rhombohedral Ga7PAs4Sb2 (R3m) / GFN1-xTB (tight binding) / volume 25.2 Å³ per atom
chalcopyrite CuInSe2 (I-42d) / PBEsol / volume 24.1 Å³ per atom; vs experimental value: volume = 24.29 Å³/atom (diffraction)